Compound & Symmetry & lab value & Theory & Result \\
\hline
HfSi2GeO8 & P2/m & - & MACE-MPA-0+D3(BJ) (machine-learned potential) & G$_{H}$ 156.1 GPa; Young's modulus E in the Hill approximation 389.6 GPa; Poisson's ratio ν$_{H}$ in the Hill approximation 0.248; longitudinal sound speed in the polycrystalline material 8.498 km s⁻¹; transverse sound velocity v$_{t}$ of the polycrystalline aggregate 4.920 km s⁻¹; Debye characteristic temperature from elastic data 772.0 K \\
InMgLa$_{6}$C$_{2}$ & No. 123 & - & SevenNet-0 (machine-learned potential) & G$_{H}$ 19.34 GPa; Young's modulus E in the Hill approximation 52.02 GPa; elastic stiffness coefficient c$_{11}$ 90.64 GPa; elastic stiffness coefficient c$_{12}$ 38.71 GPa; elastic stiffness coefficient c$_{13}$ 38.58 GPa; elastic stiffness coefficient c$_{33}$ 91.13 GPa \\
TaSi$_{3}$C$_{2}$Ge$_{2}$ & No. 6 & - & PET-OMat-S (machine-learned potential) & G$_{H}$ 69.77 GPa; Young's modulus E in the Hill approximation 178.0 GPa \\
CdMnS2 & Cm & - & PET-OMat-S (machine-learned potential) & G$_{H}$ 15.65 GPa; Young's modulus E in the Hill approximation 42.95 GPa; Poisson's ratio ν$_{H}$ in the Hill approximation 0.372; longitudinal sound speed in the polycrystalline material 4.390 km s⁻¹; transverse sound velocity v$_{t}$ of the polycrystalline aggregate 1.982 km s⁻¹; Debye characteristic temperature from elastic data 230.3 K \\
cubic perovskite ZrBaO$_{3}$ & - & shear modulus = 103 GPa, Young's modulus = 240.5 GPa (polycrystal, 96% dense, 298 K) & DFT-PBEsol & G$_{H}$ 100.3 GPa; Young's modulus E in the Hill approximation 249.1 GPa; elastic stiffness coefficient c$_{11}$ 319.7 GPa; elastic stiffness coefficient c$_{12}$ 81.46 GPa; elastic stiffness coefficient c$_{44}$ 89.40 GPa \\
ZrNF & No. 216 & - & DFT-PBEsol & G$_{H}$ 72.17 GPa; Young's modulus E in the Hill approximation 194.7 GPa; elastic stiffness coefficient c$_{12}$ 103.3 GPa; elastic stiffness coefficient c$_{44}$ 37.72 GPa; Poisson's ratio ν$_{H}$ in the Hill approximation 0.349 \\
Te-I & - & shear modulus = 16 GPa (trigonal), Young's modulus = 41 GPa, C11 = 32.57 GPa (trigonal, single crystal, 298 K), C12 = 8.45 GPa (single crystal), C13 = 25 GPa (single crystal, 295 K, sound velocity), C33 = 72.2 GPa (trigonal, adiabatic) & DFT (LDA) & G$_{H}$ 24.66 GPa; Young's modulus E in the Hill approximation 61.29 GPa; elastic stiffness coefficient c$_{11}$ 59.31 GPa; elastic stiffness coefficient c$_{12}$ 15.52 GPa; elastic stiffness coefficient c$_{13}$ 35.48 GPa; elastic stiffness coefficient c$_{33}$ 87.01 GPa \\
InScN2 & P3m1 & - & BLYP & G$_{H}$ 50.45 GPa; Young's modulus E in the Hill approximation 132.6 GPa; elastic stiffness coefficient c$_{11}$ 199.4 GPa; elastic stiffness coefficient c$_{12}$ 93.25 GPa; elastic stiffness coefficient c$_{13}$ 79.25 GPa \\
Fe2Pt3Ni3 & Pmmm & - & PET-OMat-S (machine-learned potential) & G$_{H}$ 111.3 GPa; Young's modulus E in the Hill approximation 277.4 GPa \\
zinc-blende CdTe & - & shear modulus = 13.9 GPa (polycrystal), Young's modulus = 35.9 GPa (ceramic, 298 K, hot pressed), C11 = 56.2 GPa (zinc blende, 77 K), C12 = 36.9 GPa (300 K), C44 = 19.94 GPa (zincblende, 298 K) & DFT-PBE & G$_{H}$ 13.36 GPa; Young's modulus E in the Hill approximation 35.61 GPa; elastic stiffness coefficient c$_{11}$ 46.45 GPa; elastic stiffness coefficient c$_{12}$ 30.04 GPa; elastic stiffness coefficient c$_{44}$ 18.52 GPa \\
Ta$_{4}$Ti$_{4}$CN$_{7}$ & No. 38 & - & MACE-MPA-0 (machine-learned potential) & G$_{H}$ 122.2 GPa; Young's modulus E in the Hill approximation 318.6 GPa; Poisson's ratio ν$_{H}$ in the Hill approximation 0.304; longitudinal sound speed in the polycrystalline material 6.443 km s⁻¹; transverse sound velocity v$_{t}$ of the polycrystalline aggregate 3.418 km s⁻¹; Debye characteristic temperature from elastic data 524.8 K \\
cubic ZnTe & - & shear modulus = 23.4 GPa, Young's modulus = 61 GPa (literature aggregate value), C11 = 71 GPa (sphalerite, single crystal), C12 = 40.9 GPa (cubic), C44 = 31.2 GPa (cubic) & PBEsol+D3(BJ) & G$_{H}$ 24.85 GPa; Young's modulus E in the Hill approximation 64.95 GPa; elastic stiffness coefficient c$_{11}$ 77.04 GPa; elastic stiffness coefficient c$_{12}$ 45.60 GPa; elastic stiffness coefficient c$_{44}$ 33.77 GPa \\